rigid-ion Morse (force field) gives tetragonal Ba2SrTi3O9 (space group P4/mmm, no. 123) (+0.5% [001] uniaxial strain) a mean atomic volume of 12.6 Å3/atom.

r2SCAN predicts that monoclinic Zn2SSe (space group Cm, no. 8) (+1% equibiaxial strain in (100), other strain components zero) has a harmonic average of the effective mass of holes over crystal directions of 0.340 mₑ.

PBE predicts that Tl3F2Br (space group P-6m2) has a lowest zone-center optical phonon frequency (negative if imaginary) of -34.06 cm-1 and a direction-averaged optical dielectric constant of 4.655.

HSE06 predicts that a sheet of InGaNb2S4Se4 (on the lattice of ScInNb2S4Se4) has a computed minimum direct band gap of 0.418 eV.

PBE gives SnSi7 (space group P-43m) (+0.5% biaxial strain in the (001) plane) an elastic strain energy of 0.494 meV/atom and an average in-plane normal stress (+ tensile, − compressive) of 0.719 GPa.

PBEsol predicts that tetragonal Ca3ZrHf2O9 (space group P4/mmm, no. 123) has a formation energy from the elements of -3.23 eV atom⁻¹.

GFN1-xTB (tight binding) gives a sheet of WS2 (ε_biax = +2% in plane) an elastic strain energy of 9.964 meV/atom and a mean normal membrane stress (tension positive) of 2.585 N/m.

SCAN predicts that a sheet of In2Sb2S3Te3 (remark: doubtful) has a CBM depth below vacuum of 4.82 eV.

PBE+U predicts that cubic perovskite CsMnF3 (remark: not the ground state) has a net magnetic moment μ of 1.00 μ_B/atom.

PET-OMAD-S (machine-learned potential) predicts that monoclinic YInGa2O6 (space group Cm, no. 8) (-2.4% [100] uniaxial strain) has an elastic strain energy of 2.441 meV/atom and a tension-positive uniaxial stress of -2.584 GPa.

MACE-MPA-0+D3(BJ) (machine-learned potential) gives monoclinic Mg2LaTaO6 (space group C2/m, no. 12) a lowest zone-center optical phonon frequency (negative if imaginary) of -122.2 cm-1.

PBE+U gives cubic spinel CdCr2O4 a mean atomic volume of 12.0 Å3/atom. Experiment gives CdCr2O4 (Fd-3m) a volume of 11.34 Å³/atom (diffraction).

SevenNet-l3i5 (machine-learned potential) gives ReTaAs3 (space group Cm) (+2% biaxial strain in the (100) plane) a mean atomic volume of 18.5 Å3/atom.

r2SCAN predicts that K2NiF4-type Sr2ZrO4 (+1% [110] uniaxial strain) has an elastic strain energy of 0.683 meV/atom and a tension-positive uniaxial stress of 1.585 GPa.

PET-OMAD-S (machine-learned potential) gives CdHgSeTe (space group P3m1) (-0.5% uniaxial strain along [0001]) a mean atomic volume of 31.3 Å3/atom.

PET-OMat-S+D3(BJ) (machine-learned potential) predicts that rhombohedral NaNdS2 (space group R-3m, no. 166) (remark: without LO-TO splitting) has a highest Γ-point phonon frequency of 267 cm-1.

r2SCAN gives a sheet of MoSSe (+3% biaxial strain in its plane) (remark: without LO-TO splitting) a highest Γ-point phonon frequency of 410 cm-1.

PET-OMat-S (machine-learned potential) predicts that In6NSb5 (space group P-4m2) has an elastic constant C44 of 25.00 GPa, a Hill-averaged Poisson ratio of 0.308, an empirical Vickers hardness estimate of 2.797 GPa, a longitudinal sound speed in the polycrystalline material of 3.438 km s⁻¹, a polycrystalline transverse sound velocity of 1.812 km s⁻¹ and a Debye temperature from elastic wave velocities of 189.6 K.

PBEsol gives PtNiAl2 (space group Pmn21) (-2% biaxial strain in the (100) plane) an electronic DOS in a window of about ±0.2 eV centered on the Fermi energy of 0.338 states/eV per atom, an elastic strain energy of 7.732 meV/atom and an average in-plane normal stress (+ tensile, − compressive) of -4.746 GPa.

HSE06 gives trigonal Ge3S4Se2 (space group P-3m1, no. 164) a computed bandgap energy of 0.39 eV.

PET-OMat-S (machine-learned potential) predicts that rhombohedral InGa3O6 (space group R3, no. 146) (+1.2% biaxial strain parallel to (0001)) has an elastic strain energy of 3.644 meV/atom and an average in-plane normal stress (+ tensile, − compressive) of 4.415 GPa.

PBEsol gives rhombohedral HfWC2 (space group R-3m, no. 166) a mean atomic volume of 11.1 Å3/atom.

TPSS predicts that tetragonal SnAs2Se4 (space group I-4m2, no. 119) (remark: doubtful: it includes the strain energy of another functional's geometry) has a formation energy from the elements of -0.09 eV atom⁻¹.

PBE+D3(BJ) predicts that Mo4S3Se5 (space group P3m1) has a unit cell dimension a of 3.226 Å, a c-axis lattice parameter of 24.97 Å, a density of 6.455 g/cc and a mean nearest-neighbor separation of 2.474 Å.